First-principles data

MACE-MPA-0 (machine-learned potential) gives CdMg2O3 [Cmc2_1] an enthalpy of formation of -2.21 eV/atom.
MS2 predicts that SrZn2Sb2O8 [P-3] has an enthalpy of formation of -1.68 eV/atom.
DFT-LDA gives Ti6AlSnC2 [Fm-3m] an enthalpy of formation of -0.67 eV/atom.
PET-OMAD-S (machine-learned potential) gives Pd6CuAl2 [Fmmm] an enthalpy of formation of -0.61 eV/atom.
r2SCAN-L gives FeCr2S4 [C2/m] (remark: doubtful: it includes the strain energy of another functional's geometry) an enthalpy of formation of -0.59 eV/atom. Experimentally, FeCr2S4 (Fd-3m) has a formation enthalpy of -0.723 eV per atom (at 298 K, by galvanic cell measurements).
PET-OMat-S (machine-learned potential) gives ScPdCu4 [F-43m] an enthalpy of formation of -0.34 eV/atom.
DFT-LDA predicts that Tl2ZrBr6 [R-3] (remark: doubtful: it includes the strain energy of another functional's geometry) has an enthalpy of formation of -1.41 eV/atom.
DFT (PBEsol) gives Co2NiAgAl4 [Cmmm] an enthalpy of formation of -0.47 eV/atom.